First-principles data

PBE+D3(BJ) run on ZrSn2Se6 (C2/m), sheet, 2 layers finished: theoretical bandgap = 0.21 eV
PBE+U run on TiGe2O6 (C2), (001) surface, 17.6 Å film finished: theoretical bandgap = 3.87 eV
GLLB-SC run on SnGeTe2 (#8) finished: theoretical bandgap = 0.47 eV
DFT (r2SCAN) run on (11-20) NaLaOSe surface (#160), t_film = 12.0 Å finished: theoretical bandgap = 2.22 eV
rev-vdW-DF2 run on NbW2Si6 (niobium tungsten silicide) (#69) finished: theoretical bandgap = 0.00 eV
DFT-PBE run on MnWO4 (P2/c), (001) surface, 7.5 Å film finished: theoretical bandgap = 0.83 eV
HSE06@PBE run on Ge2SSe (#26), two-dimensional (2D) nanosheet, 4 layers thick finished: theoretical bandgap = 1.24 eV; vs measured: bulk Ge2SSe (alloy, Pnma): band gap 1.38 eV (polarised absorption and photoreflectance)
rev-vdW-DF2 run on Zn3CdCl8 (zinc cadmium chloride) (#166) finished: theoretical bandgap = 3.75 eV
rVV10 run on GeSb2S2Te2 (R3m), sheet, 2 layers (remark: doubtful) finished: theoretical bandgap = 0.24 eV
hybrid DFT (HSE06) run on ScAl2N3 (scandium aluminum nitride) (#164), (0001) facet, t_film = 12.7 Å finished: theoretical bandgap = 3.56 eV
DFT-PBE run on Cd4SSe3 (#8) finished: theoretical bandgap = 0.59 eV
HSE06@PBE run on InGaAlN3 (indium gallium aluminum nitride) (#8), (0 1 0) facet, t_film = 4.9 Å finished: theoretical bandgap = 1.87 eV
r2SCAN+SOC run on Ti-Ta-Al compound TiTaAl4 (#38), (0 1 0) facet, t_film = 7.9 Å finished: theoretical bandgap = 0.00 eV
HSE06@PBE run on W2Se3Te (C2/m), sheet, 1 layer finished: theoretical bandgap = 1.97 eV
DFT-PBEsol run on Pd-Al compound PdAl (#198), (0 0 1) facet, t_film = 4.9 Å finished: theoretical bandgap = 0.00 eV
optB88-vdW run on Co-Pd compound CoPd (#47), (1 1 0) facet, t_film = 6.4 Å finished: theoretical bandgap = 0.00 eV; vs measured: bulk Pd0.5Co0.5 (alloy): band gap 0 eV (metallic, no gap)
DFT (LDA) run on BaSi (Cmcm), (001) surface, 4.1 Å film finished: theoretical bandgap = 0.00 eV
WC run on HfNiSi2 (hafnium nickel silicide) (#31) finished: theoretical bandgap = 0.00 eV
DFT (r2SCAN) run on TiNbO4, (010) film, about 10 Å thick ({110} on the underlying tetragonal axes), with S for the outermost O finished: theoretical bandgap = 0.00 eV
HSE06@PBE run on (11-20) ferroelectric LiTaO3 surface, t_film = 10.4 Å finished: theoretical bandgap = 5.28 eV; vs measured: bulk LiTaO3 (R3c): band gap 4.5 eV (UV absorption edge)
WC run on FeCo5 (Cm) finished: theoretical bandgap = 0.00 eV
PBE+D3(BJ) run on Sb2S3 (#62), two-dimensional (2D) nanosheet, layer count 1 finished: theoretical bandgap = 1.18 eV; vs measured: bulk Sb2S3 (Pnma): band gap 1.62 eV
DFT-PBE run on (0001) beta-Si3N4 surface (#176), t_film = 4.4 Å finished: theoretical bandgap = 1.26 eV; vs measured: bulk Si3N4 (amorphous): band gap 5.0 eV (298 K)
DFT-PBE run on (11-20) Al2CS surface (#160), t_film = 10.2 Å finished: theoretical bandgap = 0.00 eV
GLLB-SC run on ZrHfTi2O8 (zirconium hafnium titanium oxide) (#6) finished: theoretical bandgap = 6.05 eV
DFT-PBE run on MoNi4 (I4/m), (001) surface, 7.0 Å film finished: theoretical bandgap = 0.00 eV; vs measured: bulk MoNi4 (I4/m): band gap 0 eV (metallic, no gap)
vdW-DF-cx run on orthorhombic NiGe (Pnma), (010) surface, 3.5 Å film finished: theoretical bandgap = 0.00 eV
DFT-PBE run on Y2Sc2In3N7 (yttrium scandium indium nitride) (#44) finished: theoretical bandgap = 1.23 eV
DFT-PBE run on ZrS2 (zirconium sulfide) (#186), two-dimensional (2D) nanosheet, layer count 1 finished: theoretical bandgap = 1.10 eV; vs measured: ZrS2 (P-3m1): band gap 1.68 eV (n-type)
r2SCAN+D3(BJ) run on SiGe2N4 (#74) finished: theoretical bandgap = 2.90 eV
DFT-PBEsol run on CdHgSe2 (cadmium mercury selenide) (#115) finished: theoretical bandgap = 0.00 eV
HSE06@PBE run on B1 SrS finished: theoretical bandgap = 3.55 eV; vs measured: band gap 4.1 eV